Task: estimate the DFT (PBEsol) result for rhombohedral ScInY₂O₆ (R3) (-2% isotropic strain within the (101̄0) plane).
Answer: V/N 13 Å3/atom

Q: What does PET-MAD-S 1.6 (machine-learned potential) give for tetragonal Co₂NF (P4̄m2)?
A: The V/N is 10 Å3/atom.

Q: What does PBE+D3(BJ) give for hexagonal TiReSe₄ (P6̄m2) (at a pressure of 2 GPa)?
A: The V/N is 20 Å3/atom.

Task: estimate the SevenNet-0 (machine-learned potential) result for MgAg4Sn (F-43m).
Answer: V/N 21 Å3/atom

Q: What does PW91 give for tetragonal CoNi₂Ge₆ (I4/mmm)?
A: The V/N is 16 Å3/atom.

Task: estimate the PET-OMat-S (machine-learned potential) result for trigonal B₂NP (P3m1) (+1% strain applied along the [0001] axis).
Answer: V/N 9 Å3/atom

Task: estimate the DFT (PBEsol) result for tetragonal LaNbC₂ (P4/mmm).
Answer: V/N 14 Å3/atom

Q: What does MEAM (force field) give for cubic CoPt (Pm3̄m)?
A: The V/N is 13 Å3/atom.
As measured, CoPt (P4/mmm) has a volume of 13.34 Å³/atom (diffraction).